compound  symmetry  case  theory  result  measured
Fe5PtNi4  No. 123  -  GGA-PBEsol  length of lattice vector a 2.543 Å; length of lattice vector c 17.62 Å  -
SnO  Pmn21  F substituting for O, under -0.5% of biaxial strain in the (010) plane, 6.25% F  PBE+D3(BJ)  length of lattice vector a 3.334 Å; unit-cell edge length b 5.688 Å; length of lattice vector c 3.848 Å; average distance from the dopant site to its 3 nearest neighbors 2.377 Å; volume change per atom -0.794 %  -
Bi3SbSeTe5  No. 1  Ge on the Sb site (Ge_Sb), sublattice concentration 1/4  r2SCAN+rVV10  length of lattice vector a 4.298 Å; unit-cell edge length b 7.472 Å; length of lattice vector c 10.61 Å; average distance from the dopant site to its 6 nearest neighbors 3.003 Å; volume change per atom -1.269 %  -
half-Heusler YPtSb  -  -  GGA-PBE  length of lattice vector a 6.620 Å  a = 6.538 Å (MgAgAs type)
In2GaAlO6  No. 146  Sn on the Ga site (Sn_Ga), sublattice concentration 1/4  GGA-PBE  length of lattice vector a 5.314 Å; length of lattice vector c 13.91 Å; average distance from the dopant site to its 6 nearest neighbors 2.116 Å; volume change per atom 2.752 %  -
TaNbN  No. 157  C on the N site (C_N) (site 2 of 2), sublattice concentration 1/9  r²SCAN  length of lattice vector a 5.314 Å; length of lattice vector c 4.950 Å; average distance from the dopant site to its 6 nearest neighbors 2.161 Å; volume change per atom 0.417 %  -
SnGe  No. 166  -  GGA-PBEsol  length of lattice vector a 4.321 Å; length of lattice vector c 21.18 Å; ρ 5.568 g/cc; average nearest-neighbor distance 2.556 Å; minimum interatomic distance excluding H atoms 2.465 Å  -
SnGeSe4  No. 164  -  PBE+D3(BJ)  length of lattice vector a 3.735 Å; length of lattice vector c 11.76 Å  -
InBP2  No. 156  -  GGA-PBEsol  length of lattice vector a 3.600 Å; length of lattice vector c 6.311 Å; ρ 4.398 g/cc; average nearest-neighbor distance 2.123 Å; minimum distance between any two atoms 1.950 Å  -
LiCu3  No. 139  -  r²SCAN  length of lattice vector a 3.587 Å; length of lattice vector c 7.215 Å  -
GaSe  P-6m2  I substituting for Se (site 2 of 2), under -0.75% of biaxial strain in the (0001) plane, 1 in 16  PBE+D3(BJ)  length of lattice vector a 3.751 Å; length of lattice vector c 16.05 Å; average distance from the dopant site to its 3 nearest neighbors 2.788 Å; volume change per atom 0.737 %  -
SnGe6Si  No. 156  Ga on the Si site (Ga_Si), sublattice concentration 1/4  r²SCAN  length of lattice vector a 4.056 Å; length of lattice vector c 13.44 Å; average distance from the dopant site to its 4 nearest neighbors 2.447 Å; volume change per atom 0.217 %  -
Ni3Sn4  No. 12  -  GGA-PBE  length of lattice vector a 12.29 Å; unit-cell edge length b 4.092 Å; length of lattice vector c 5.262 Å; ρ 8.463 g/cc; average nearest-neighbor distance 2.607 Å; lattice parameter β (conventional cell) 105.0 °  a = 12.214, b = 4.06, c = 5.219 Å (diffraction, on the paper's own axes), density = 8.65 g/cm³ (298 K)
HfZrO4  P-4m2  Ta substituting for Hf, 1 in 4  GGA-PBEsol  length of lattice vector a 3.577 Å; length of lattice vector c 5.110 Å; average distance from the dopant site to its 4 nearest neighbors 1.977 Å; volume change per atom -0.433 %  -
La2SO6  C2/c  -  GGA-PBEsol  length of lattice vector a 14.30 Å; unit-cell edge length b 4.253 Å; length of lattice vector c 8.314 Å; ρ 5.575 g/cc; average nearest-neighbor distance 1.876 Å; lattice parameter β (conventional cell) 107.0 °  a = 14.362, b = 4.288, c = 8.391 Å (single crystal, single-crystal diffraction, on the paper's own axes), density = 5.58 g/cm³ (X-ray density)
wurtzite ZnTe  -  +0.8% biaxial strain in the (0001) plane  GGA-PBE  length of lattice vector a 4.395 Å; length of lattice vector c 7.143 Å  unstrained ZnTe (wurtzite, P63mc): a = 4.31, c = 7.09 Å (298 K)
NiCuAl  No. 156  Ge on the Al site (Ge_Al), 25% Ge-doped  GGA-PBEsol  length of lattice vector a 2.656 Å; length of lattice vector c 5.974 Å; average distance from the dopant site to its 12 nearest neighbors 2.592 Å; volume change per atom 0.440 %  -
Mn2AlSb  -  (100)-cut slab, roughly 10 angstroms thick, using the ordered phase's crystallographic axes  GGA-PBE  length of lattice vector a 4.944 Å; unit-cell edge length b 4.992 Å; average nearest-neighbor distance 2.557 Å; thickness d from the bottommost to the topmost atom 8.871 Å  -
TiIrO4  No. 65  -  GGA-PBEsol  length of lattice vector a 6.416 Å; unit-cell edge length b 6.454 Å; length of lattice vector c 3.065 Å  -
Zr2CN  No. 123  -  GGA-PBE  length of lattice vector a 3.290 Å; length of lattice vector c 4.649 Å  -
MoPt2Si3  No. 26  As on the Si site (As_Si) (next to 1 Mo, 5 Pt and 2 Si), sublattice concentration 1/12  GGA-PBEsol  length of lattice vector a 3.503 Å; unit-cell edge length b 9.167 Å; length of lattice vector c 5.489 Å; average distance from the dopant site to its 8 nearest neighbors 2.633 Å; volume change per atom 1.019 %  -
In4GaAs2Sb3  No. 8  Sn on the In site (Sn_In) (site 3 of 4), sublattice concentration 1/12  GGA-PBE  length of lattice vector a 7.865 Å; unit-cell edge length b 4.528 Å; length of lattice vector c 18.62 Å; average distance from the dopant site to its 4 nearest neighbors 2.809 Å; volume change per atom 0.732 %  -
GaAlBi2  No. 115  -  GGA-PBEsol  length of lattice vector a 4.489 Å; length of lattice vector c 6.349 Å  -
YIn2N3  Immm  -  GGA-PBE  length of lattice vector a 3.376 Å; unit-cell edge length b 4.848 Å; length of lattice vector c 9.935 Å; ρ 7.364 g/cc; average nearest-neighbor distance 2.346 Å; minimum distance between any two atoms 2.327 Å  -